Calculations on TiN in Fm-3m (on the lattice of TiC) with r2SCAN yield a λep of 0.985 and a conduction-electron mean free path at 300 K of 2.537 nm.

With r2SCAN, we obtain for vanadium metal in Im3̄m (under 16 GPa pressure) (remark: doubtful) a λep of 1.692. As measured, V (Im-3m) at ambient pressure has an electron–phonon coupling constant of 0.6 (empirical, from tunnelling or Tc measurements).

With PBEsol, we obtain for Ni3Si in Pm-3m (at 3 GPa) (remark: doubtful) a λep of 0.106 and a conduction-electron mean free path at 300 K of 11.07 nm.

Calculations on yttrium hexaboride in Pm3̄m (under 7.5 GPa pressure) with PBEsol yield a λep of 0.944 and a conduction-electron mean free path at 300 K of 4.203 nm. Measurements on YB6 (hexaboride, Pm-3m) at ambient pressure find an electron–phonon coupling constant of 0.9 (single crystal, tunnelling, tunneling spectroscopy).